Calculated properties

r2SCAN+rVV10 run on AuCuF5 in C2/c, No. 15 finished: volume = 13.0 Å³/atom [experiment: AuCuF5 (P-1): volume = 13.74 Å³/atom (diffraction)]
r2SCAN+rVV10 run on Mo(O2)F5 in Immm finished: volume = 15.1 Å³/atom
r2SCAN run on GaNi4Zr in F-43m, No. 216 finished: volume = 12.7 Å³/atom
r2SCAN+U run on Ag3Br6I2Np in C2/m, No. 12 finished: volume = 31.9 Å³/atom
r2SCAN+rVV10 run on GeNOTl in Pca21, No. 29 finished: volume = 16.2 Å³/atom
r2SCAN run on AuBaInSr in Amm2, No. 38 finished: volume = 35.5 Å³/atom
r2SCAN+rVV10 run on K3IrCl6 in P21/c finished: volume = 25.7 Å³/atom
r2SCAN+rVV10 run on PSe4Th4 in C2/m, No. 12 finished: volume = 28.2 Å³/atom